We ran r2SCAN on the (001) surface of AgIn7Ge7O24(SO4) (P1) (remark: may be polar) and found that its E_surf is 0.85 J/m².

We ran r2SCAN on Dy2O3 (P42/nmc) and found that its average volume per atom is 14.9 Å³/atom. Experimentally, Dy2O3 (Ia-3) has a volume of 15.01 Å³/atom (diffraction).

When YAgSe (Pnma) is calculated with r2SCAN+rVV10, the elastic shear modulus is 26 GPa and the Young's modulus of elasticity is 70 GPa.

When 1T-MnO2 (P-3m1) is calculated with r2SCAN+U, the elastic shear modulus is 43 GPa and the Young's modulus of elasticity is 104 GPa.

We ran r2SCAN+rVV10 on Zn3PbSn2P6 (Fdd2) and found that its effective static dielectric constant seen by a point charge is 14.6.

We ran HSE06 on AlAs (P42/mnm) and found that its calculated energy band gap is 2.07 eV. When AlAs (F-43m) is measured, the band gap is 2.16 eV (approximate).

When Mg4MnTaN6 (C2) is calculated with r2SCAN, the elastic shear modulus is 130 GPa and the Young's modulus of elasticity is 317 GPa.

We ran r2SCAN on the (131) surface of YCoSi2 (Cmcm) (remark: on (131), with the saddle 0.30 eV below the gas) and found that its DFT-r2SCAN reaction barrier for NH3 dissociation starting from the free molecule and clean surface is 0.00 eV.

When CrTi4N5 (I4/mmm) is calculated with r2SCAN, the magnetization M is 0.23 μB per atom.

We ran the study of a defect in HSE06 (with r2SCAN+rVV10's lattice and size correction) on the Si_P defect in Al6AsP5 (P31m) and found that its donor level below the CBM (HSE06) is 2.45 eV, its HSE06 acceptor ionisation energy of the defect, measured from the top of the valence band is 0.65 eV and its HSE06 ionization energy of the deepest defect level, measured from the nearer band edge is 0.65 eV.

We ran r2SCAN on TaPt5Be (P4/mmm) and found that its crystal density is 18.72 g cm⁻³, its formation energy with respect to competing phases is -25 meV/atom, its E_coh per atom is 6.46 eV/atom and its N(E_F) is 0.34 per eV per atom.

We ran r2SCAN on Sc17Mo3TcO35F(001) surface (P1) (remark: may be polar) and found that its E_surf is 0.87 J/m².

When VMoC (P3m1) is calculated with r2SCAN, the magnetization M is 0.00 μB per atom.

We ran r2SCAN+rVV10 on the (0001) surface of Ge(SeO4)2 (P-3) and found that its ionisation potential from a semi-local functional is 9.52 eV and its semilocal EA is 6.62 eV.

When BeZrI6 (Cm) is calculated with r2SCAN, the crystal density is 4.35 g cm⁻³, the formation energy with respect to competing phases is 42 meV/atom and the E_coh per atom is 3.02 eV/atom.

When BaAg2SiSe4 (I222) is calculated with DD-RSH-CAM with spin-orbit coupling, the calculated energy band gap is 1.69 eV. In experiments on BaAg2SiSe4 (tetragonal, I-42m), the band gap is 1.83 eV.

When Zn3Sn3As2P4 (I-42d) is calculated with r2SCAN+rVV10, the E_b (hydrogenic donor) is 5.6 meV, the effective Bohr radius of a hydrogenic donor is 94.9 Å and the effective static dielectric constant seen by a point charge is 13.5.

When ordered In0.5Al0.5Br2 (Pnna) is calculated with r2SCAN, the average volume per atom is 34.8 Å³/atom.

We ran HSE06 on CdIn2GeP4 (I-42m) and found that its calculated minimum direct band gap is 1.58 eV.

When Ir3O7 (P21/c) is calculated with r2SCAN, the crystal density is 10.42 g cm⁻³, the formation energy with respect to competing phases is 50 meV/atom, the E_coh per atom is 4.93 eV/atom and the N(E_F) is 0.50 per eV per atom.

We ran r2SCAN on Mo2GaB2 (I-4m2) and found that its crystal density is 8.49 g cm⁻³, its formation energy with respect to competing phases is 42 meV/atom, its E_coh per atom is 5.66 eV/atom and its N(E_F) is 0.25 per eV per atom.

We ran r2SCAN on Zr4W3Mo3Re2 (C2/m) and found that its average volume per atom is 18.1 Å³/atom.

We ran r2SCAN on SrSiAs2(102) surface (I-42d) and found that its E_surf is 0.65 J/m².

When Li3Ga7N8 (Pmc21) is calculated with r2SCAN, the elastic shear modulus is 93 GPa and the Young's modulus of elasticity is 225 GPa.